Simulation summary

[RPBE] CuCrAsBr (R3m): net magnetic moment μ = 0.8 Bohr magnetons per atom
[LDA] TiCoNiAg (P4mm) (remark: doubtful: it includes the strain energy of another functional's geometry): ΔH_f = -0.1 eV per atom
[rev-vdW-DF2] PbSi3C3Sn (P3m1), under uniaxial strain of -1.5% in the [11-20] direction (remark: doubtful: the cells may differ in a second way, such as a distortion that only some of them made, so their differences needn't come from the stated change): near-Fermi-level density of states (DOS, window half-width ≈ 0.4 eV) = 0.197 states/eV per atom, energy relative to the unstrained structure = -2.125 meV atom⁻¹
[LAK] LaBiRu2O6 (R32), external pressure of 7.5 GPa: near-Fermi-level density of states (DOS, window half-width ≈ 0.2 eV) = 0.411 states/eV per atom, spin polarization near the Fermi level = -99.83 %, maximum local spin moment = 0.756 Bohr magnetons
[GGA-PBE] BaSrTi2O6 (Fm-3m), sheared by +3% between the [110] and [001] axes: theoretical minimum direct band gap = 1.716 eV; vs experimental value: BaSrTi2O6 (alloy, Pm-3m): smallest direct gap = 3.96 eV (film, optical transmittance)
[MACE-MPA-0 (machine-learned potential)] Sr2SnZrO6 (Fm-3m): mean atomic volume = 14 Å^3/atom
[SevenNet-0 (machine-learned potential)] Mn2P (P-62m): mean atomic volume = 12 Å^3/atom; vs experimental value: volume = 12.26 Å³/atom (diffraction)
[GGA-PBEsol] PtNiSi2 (Pmn21), under uniaxial strain of +0.75% in the [010] direction: theoretical energy gap = 0.0 eV